Compound & Space group & System & Method & Result & experimental value \\
\hline
CuInSiS4 & I-4 & - & r2SCAN & volume 22 Å³ per atom & - \\
C15 HfV2 & - & - & PBEsol & volume 16 Å³ per atom & volume = 16.54 Å³/atom (diffraction) \\
NdCo2AsN & Cmcm & - & r2SCAN & volume 14 Å³ per atom & - \\
RuIn3 & P42/mnm & - & Boltzmann equation in the hybrid HSE06 & share of the lattice thermal conductivity that is tunnelling between modes at 300 K by the Boltzmann equation in HSE06 4.60 %; ratio of the best direction's lattice thermal conductivity to the worst's at 300 K by the Boltzmann equation in HSE06 1.20; lattice thermal conductivity in its worst direction at 300 K by the Boltzmann equation in HSE06 3.79 W/(m K); mean width of the phonons, as a share of their frequency, at 300 K by the Boltzmann equation in HSE06 1.08 %; mean lattice thermal conductivity in HSE06 at 300 K 4.28 W/(m K) & thermal conductivity = 5.5 W/(m K) (300 K, less the electrons' part, lattice part) \\
Y2Pt & Pnma & (001) surface & r2SCAN & work function 2.8 eV & - \\
ZrAuGa & P-6m2 & - & r2SCAN & formation energy -0.7 eV per atom & - \\
Ta3Mo & Immm & - & isotropic Eliashberg theory in r2SCAN & superconducting temperature by isotropic Eliashberg theory in r2SCAN 1.9 K & - \\
SrCaZn3 & Cmcm & - & r2SCAN+rVV10 & bulk modulus 31 GPa & - \\
Y3GaO6 & R-3 & spin polarisation off & r2SCAN & density 5.34 g/cm³; cohesive energy 6.63 eV/atom & - \\
Sb2S & P-3m1 & - & rev-vdW-DF2 & density 5.59 g/cm³; energy above competing phases 45 meV/atom; states at Fermi level 0.05 per eV per atom & - \\
LiCa3Ga3 & C2/m & - & PBEsol & density 3.31 g/cm³; energy above competing phases 29 meV/atom; states at Fermi level 0.67 per eV per atom & - \\
CdAlBiTe & Pca2_1 & - & HSE06 & calculated least direct gap 0.83 eV & - \\